Calculated properties

With r²SCAN, we obtain for Cs2LiCu3F12 (R-3m) a mass density of 4.43 g/cm^3, a formation energy ΔEcp relative to the most competing phases of -30 meV/atom and a cohesive energy of 3.62 eV/atom.

Calculations on Cu2PtTe (I-4) with r²SCAN yield a rigidity modulus of 17 GPa and a Young's modulus (Y) of 49 GPa.

Calculations on hexagonal perovskite NiBaO3 with r²SCAN yield an energy required to liberate one O2 molecule of 3.08 eV per molecule and a mass loss as O2 in the first decomposition step of 6.6 %.

In the lab, K2TeI6 (P21/c) shows an optical gap of 1.38 eV (optical). Calculations on K2TeI6 (P4_2/m) with HSE06 yield a calculated bandgap of 2.57 eV.